Within r2SCAN, Na2Ca2Br3Cl3 in P1 is found to have a cell volume per atom of 29.0 Å³ per atom. In the lab, NdCo4B4 (P42/n) shows a volume of 10.61 Å³/atom (diffraction). NdCo₄B₄ in P4₂/n was studied in r²SCAN+rVV10, where its cell volume per atom equals 10.2 Å³ per atom. Within r2SCAN, Cu₂AsPS₂ in C222₁ is found to have a cell volume per atom of 18.1 Å³ per atom. CsNbN₂ in Fd3̄m was studied in HSE06, where its cell volume per atom equals 21.8 Å³ per atom. When NaGaGe2O6 (C2/c) is measured, the volume is 11.46 Å³/atom (293 K, diffraction). Within r2SCAN, NaGaGe₂O₆ pyroxene is found to have a cell volume per atom of 11.4 Å³ per atom. TiMoSn in Cmcm was studied in r2SCAN, where its cell volume per atom equals 17.9 Å³ per atom. Within r2SCAN, LiSr₂PdH₅ in Pmmm is found to have a cell volume per atom of 12.5 Å³ per atom. Within r2SCAN, Ca2YPt in Cmcm is found to have a cell volume per atom of 29.9 Å³ per atom. KNaO in P4/nmm was studied in r²SCAN+rVV10, where its cell volume per atom equals 15.9 Å³ per atom. Within LDA, V₂BeC₂ in P6₃/mmc is found to have a cell volume per atom of 8.0 Å³ per atom. Within r²SCAN+rVV10, K2GeO3 in Cmc21 is found to have a cell volume per atom of 17.8 Å³ per atom. Ti₂TaMo₄ in R3̄m was studied in PBEsol, where its cell volume per atom equals 15.6 Å³ per atom.